First-principles data

| formula | symmetry | case | experiment | functional | remark | result |
|---|---|---|---|---|---|---|
| orthorhombic molybdenum(VI) oxide | - | - | MoO3 (orthorhombic alpha-MoO3, Pnma): smallest direct gap = 3.2 eV (nanostructure, diffuse reflectance spectroscopy) | DFT-PBEsol | doubtful: the gap is so narrow that the bands may be crossed or inverted | calculated smallest direct gap 0.054 eV |
| rock-salt barium telluride | - | - | - | RS-DDH | - | calculated smallest direct gap 2.968 eV |
| Li2InAlSeS3 | P1 | ε_biax = +1.6% in the (001) plane | - | DFT-r2SCAN | - | calculated smallest direct gap 3.190 eV |
| Hg3NBr3 | Pm | on the lattice of Hg3NI3 | - | DFT-HSE06 | - | calculated smallest direct gap 1.339 eV |
| 4H-tin(IV) sulfide | - | - | SnS2 (P-3m1): smallest direct gap = 2.88 eV (optical measurement) | HISS+SOC | - | calculated smallest direct gap 2.844 eV |
| ZnBiI | Cmcm | uniaxial strain ε = -1.6% along [001] | - | PBEsol0 | doubtful | calculated smallest direct gap 1.219 eV |
| Mg4BiPN6 | Cm | - | - | B3LYP | - | calculated smallest direct gap 3.235 eV |
| moganite (silicon dioxide) | C2/c | ε_biax = +3% in the (100) plane | unstrained SiO2 (P42/mnm): optical gap = 8.75 eV (single crystal, 290 K, optical absorption threshold) | TM | - | calculated smallest direct gap 5.902 eV |
| 2H-barium nickelate | - | uniaxial strain ε = -1% along [0001] | - | DFT-HSE06 | - | calculated smallest direct gap 3.339 eV; energy relative to the unstrained cell 1.153 meV/atom; uniaxial stress, positive in tension -2.817 GPa |
| Ag3SnF7 | Cm | P = 8 GPa | - | DFT (LDA) | - | calculated smallest direct gap 0.352 eV |
| Sn2F3Cl | Cmcm | - | - | DD-PBE0 | - | calculated smallest direct gap 4.936 eV |
| InGa2AlSb2As2 | Cm | uniaxial strain ε = -1% along [001] | - | DFT-r2SCAN | - | calculated smallest direct gap 0.588 eV |
| AsNO | P32 | same cell size and shape as PNO | - | DFT-r2SCAN | - | calculated smallest direct gap 3.506 eV |
| Cu3TaSe3Te | R3m | - | - | DD-RSH-CAM | - | calculated smallest direct gap 3.131 eV |
| Rb2TeO2F4 | I4/m | uniaxial strain ε = -1.6% along [001] | - | HSE12 | - | calculated smallest direct gap 5.843 eV |
| TlInCl3 | R3 | ε_biax = +0.75% in the (0001) plane | - | DFT (LDA) | - | calculated smallest direct gap 2.129 eV |
| Cu2ZnIn2Se5 | Cm | - | - | SCAN0 | - | calculated smallest direct gap 1.543 eV |
| chalcostibite CuSbS2 | Pnma | -2.4% biaxial strain in the (100) plane | unstrained CuSbS2 (Pnma): smallest direct gap = 1.6 eV (300 K, optical absorption) | N12-SX | - | calculated smallest direct gap 1.859 eV |
| Cu2ZnSnS3Se | P1 | - | - | DFT-HSE06 | - | calculated smallest direct gap 1.197 eV |
| Sc2ZnSnO6 | R3 | uniaxial strain ε = +1% along [0001] | - | PBEsol+U | - | calculated smallest direct gap 3.327 eV |
| Rb2LiYI6 | Fm-3m | same cell size and shape as Cs2LiYI6 | - | DSH | - | calculated smallest direct gap 5.404 eV |
| Ga8P7As | R3m | - | - | DFT-HSE06 | - | calculated smallest direct gap 2.180 eV |
| Cd6ZnSe3Te4 | R3m | - | - | DFT-r2SCAN | - | calculated smallest direct gap 0.672 eV |
| Sr2CdBi2 | Cmc21 | - | - | r²SCAN0 | - | calculated smallest direct gap 1.260 eV |
| BeZn3Te4 | P-4m2 | -2.4% biaxial strain in the (100) plane | - | DFT-HSE06 | - | calculated smallest direct gap 2.388 eV |
| SrHOBr | P63mc | same cell size and shape as SrHOCl | - | DFT-HSE06 | - | calculated smallest direct gap 6.218 eV |
| Sc3InN4 | I4/mmm | - | - | GW (G₀W₀@PBE) | - | calculated smallest direct gap 1.739 eV |
| MgCdZn2S4 | I-42m | +0.75% uniaxial strain along [110] | - | DD-PBE0 | - | calculated smallest direct gap 3.500 eV |
| C40 chromium disilicide | P6222 | under biaxial strain of -3% in the (0001) plane, other dimensions fixed | unstrained CrSi2 (P6222): smallest direct gap = 0.67 eV (optical absorption) | DFT-HSE06 | - | calculated smallest direct gap 1.752 eV; energy relative to the unstrained cell 38.60 meV/atom; mean in-plane stress, positive in tension -19.48 GPa |
| CuAu-I GaAlAs2 | - | P = 3 GPa | - | DFT-PBEsol | - | calculated smallest direct gap 1.217 eV |
| CsRbLiRhBr6 | P3m1 | ε_biax = +3% in the (11-20) plane | - | AM05 | - | calculated smallest direct gap 1.521 eV |
| Ga2AlAs3 | P3m1 | - | - | DFT-HSE06 | - | calculated smallest direct gap 1.670 eV |